Simulation summary

- GaInAs2 [Cm]: DFT-HSE06 calculated band-gap energy 0.6 eV; vs observed: Ga0.5In0.5As (alloy, F-43m): band gap 0.75 eV
- CdSn4Te5 [I4]: DFT-HSE06 calculated band-gap energy 0.0 eV
- AlSbO4 [Cmmm], cell parameters taken from AlAsO4: DFT-PBEsol calculated band-gap energy 3.2 eV
- CdMgCa2O4 [Cmmm]: SG4 calculated band-gap energy 1.8 eV
- As2SSe2 [R-3m], -2.25% biaxial strain in the (0001) plane, other dimensions held: PBE0-1/3 calculated band-gap energy 1.6 eV; vs observed: unstrained As2SSe2 (amorphous): optical gap 1.62 eV (298 K, glass; edge at 15% transmission, 0.178 cm thick (absorption about 8 cm-1), optical transmission)
- Ga2ZnCu3 [P4/mmm]: DFT (LDA) calculated band-gap energy 0.0 eV
- Nb2Cu4TlKS8 [Pm], (100) biaxial strain, ε_∥ = +2%, ε_⊥ = 0: DFT-HSE06 calculated band-gap energy 2.5 eV
- Mg4Si3GeN8 [P1], under uniaxial strain of +2.4% in the [010] direction, other dimensions fixed: PBE0 calculated band-gap energy 5.6 eV
- scheelite NbLaO4, +3% axial strain in the [001] direction: r2SCAN+SOC calculated band-gap energy 4.7 eV; vs observed: unstrained NbLaO4 (monoclinic fergusonite, C2/c): band gap 4.35 eV (powder, UV-vis diffuse reflectance)
- AlIn3Se6 [R3], (0001) biaxial strain, ε_∥ = +1.5%, ε_⊥ = 0: DFT-HSE06 calculated band-gap energy 0.3 eV
- InKSe2 [I-4m2], cell parameters taken from KInS2: r2SCANh calculated band-gap energy 2.3 eV; vs observed: InKSe2 (C2/c): optical gap 2.71 eV (at an unstated temperature, from a Tauc plot of absorption, on a film)
- scheelite VScO4, +2% (110) biaxial strain: DFT-HSE06 calculated band-gap energy 3.8 eV; vs observed: unstrained VScO4 (I41/amd): optical gap 3.49 eV (77 K, lowest band of the luminescence excitation spectrum)